Calculated properties

Task: estimate the rev-vdW-DF2 result for SnTe in Cmcm, no. 63.
Answer: volume per atom 32 A^3/atom
Measurements on SnTe (Fm-3m) find a volume of 31.45 Å³/atom (diffraction).

Task: estimate the LDA result for Fe2Pt3 in R-3m (spins ferromagnetic).
Answer: highest spin magnetic moment among all atomic sites 0.001 μ_B

Q: What does PBE give for Co2Fe3Pd5 in C2/m, no. 12 (under biaxial strain of +1.6% in the (100) plane, other dimensions fixed)?
A: The density of states N(E) averaged over approximately EF ± 0.2 eV is 0.941 states/eV per atom, the spin polarisation near the Fermi level is -69.69 %, the highest spin magnetic moment among all atomic sites is 3.054 μ_B and the average of the two in-plane principal stresses (tension taken as positive) is 5.783 GPa.

Task: estimate the PBEsol result for Zr2W3N5 in R-3m (at 20 GPa).
Answer: volume per atom 10 A^3/atom

Task: estimate the PBEsol result for a 2D form of ordered Ti0.5Zr0.5BiBr (remark: doubtful).
Answer: density of states N(E) averaged over approximately EF ± 0.2 eV 0.545 states/eV per atom

Q: What does vdW-DF-C09 give for ordered Sn0.5Ge0.5Se0.5Te0.5 in Pmn2_1, no. 31 (+1.5% isotropic strain within the (010) plane)?
A: The hole effective mass mh* harmonically averaged over directions is 0.242 m_0.

Task: estimate the LAK result for cubic double perovskite Ba2BiO6Ta (uniaxial [001] strain of -0.75%).
Answer: calculated minimum direct band gap 3.307 eV
In the lab, Ba2BiO6Ta (R-3) shows a band gap of 3.2 eV (film, 40 nm, optical absorption).

Task: estimate the GW (G₀W₀@PBE) result for TlGaS2 in I4/mcm.
Answer: calculated bandgap energy 1.4 eV
Experimentally, TlGaS2 (C2/c) has a band gap of 2.45 eV (direct).

Q: What does r2SCAN give for Ta3W3C4 in P3m1?
A: The density of states N(E) averaged over approximately EF ± 0.4 eV is 0.414 states/eV per atom.

Q: What does PBE give for BiCo4Ga in P-6m2, no. 187?
A: The ΔEf is 0.3 eV atom⁻¹.

Task: estimate the HSE06 result for Hf3SiGe2O12 in P2.
Answer: calculated minimum direct band gap 6.060 eV

Q: What does LAK give for a 2D form of BrLi?
A: The CBM depth below vacuum is 1.6 eV.

Q: What does PBE give for NiAuRuAl in Pmmm (at 9 GPa)?
A: The density of states N(E) averaged over approximately EF ± 0.2 eV is 0.857 states/eV per atom and the average Fermi velocity is 2.494 10⁵ m/s.

Q: What does optB88-vdW give for ScPbAsI2 in P-6m2?
A: The volume per atom is 42 A^3/atom.

Task: estimate the PBEsol result for ordered Sc0.75In0.25N in R-3m, no. 166.
Answer: calculated minimum direct band gap 1.580 eV

Q: What does rigid-ion Morse (force field) give for ordered Sn0.5Si0.5O2 in Cmmm, no. 65 (+3% isotropic strain within the (001) plane)?
A: The frequency of the lowest Γ-point optical mode (negative values denote imaginary frequencies) is -194.6 1/cm.